Calculations on KFe$_{2}$Te$_{3}$ (P2$_{1}$/m) with r2SCAN meta-GGA yield a largest atomic magnetic moment of 3.22 μ_B, a saturation magnetization of 0.00 T and a lowest energy among non-FM spin configurations, referenced to FM of -320 meV per magnetic atom.

With r2SCAN+U, we obtain for AcVO$_{4}$ (I4$_{1}$/amd) a V/N of 16 Å³/atom.

Calculations on CoMnO$_{4}$ (I4$_{1}$md) with r2SCAN+U (remark: the magnetic order is undecided) yield a largest atomic magnetic moment of 2.46 μ_B, a saturation magnetization of 0.00 T and a lowest energy among non-FM spin configurations, referenced to FM of -34 meV per magnetic atom.

With r2SCAN+rVV10, we obtain for MnRh2Se4 (Fd-3m) a net magnetization of 0.0 Bohr magnetons per atom.

With r2SCAN meta-GGA, we obtain for Fe$_{2}$GaGe (I4/mmm) a largest atomic magnetic moment of 2.77 μ_B, a saturation magnetization of 1.16 T and a Fermi-level spin polarization magnitude of 51 %.

Calculations on K$_{4}$CaEuTe$_{4}$ (I222) with DFT (PBE) yield a computed smallest direct gap of 0.41 eV.

Calculations on ZrVSi (P4/nmm) with r2SCAN meta-GGA yield a V/N of 16 Å³/atom. As measured, ZrVSi (P4/nmm) has a volume of 16.41 Å³/atom (diffraction).

Calculations on Mn$_{3}$CrTe$_{4}$ (P6$_{3}$/mmc) with r2SCAN+rVV10 yield a heat of formation of -0.5 eV atom⁻¹.

Calculations on MgNiFeO$_{4}$ (Imma) with r2SCAN+U yield a V/N of 10 Å³/atom.

With DFT (PBE), we obtain for TiAl$_{8}$ (I4/mmm) a crystal density of 2.97 g/cm^3, a decomposition energy ΔE$_{d}$ (compound minus competing phases) of 82 meV per atom, a cohesive energy per atom of 3.73 eV atom⁻¹ and a density of states at the Fermi level of 0.61 per eV per atom.

Calculations on barite (barium sulfate) with HSE06 hybrid DFT yield a V/N of 15 Å³/atom. In the lab, BaSO4 (Pnma) shows a volume of 14.44 Å³/atom (diffraction).

Calculations on RbScO$_{2}$ (R$\bar{3}$m) with HSE06 hybrid DFT yield a heat of formation of -2.8 eV atom⁻¹.

Calculations on Nb$_{4}$C$_{3}$ (Pm$\bar{3}$m) with r2SCAN meta-GGA yield a V/N of 13 Å³/atom.

With HSE06 hybrid DFT, we obtain for Ba$_{2}$CrOsO$_{6}$ (P$\bar{6}$m2) a computed smallest direct gap of 2.70 eV and a crystal density of 7.49 g/cm^3.

Calculations on magnesium chromate (Cmcm) with r2SCAN+U yield a V/N of 12 Å³/atom. Experiment gives it a volume of 11.78 Å³/atom (diffraction).

With r2SCAN meta-GGA, we obtain for ZrIrSi (Pnma) a crystal density of 10.75 g/cm^3, a cohesive energy per atom of 7.03 eV atom⁻¹ and a density of states at the Fermi level of 0.56 per eV per atom.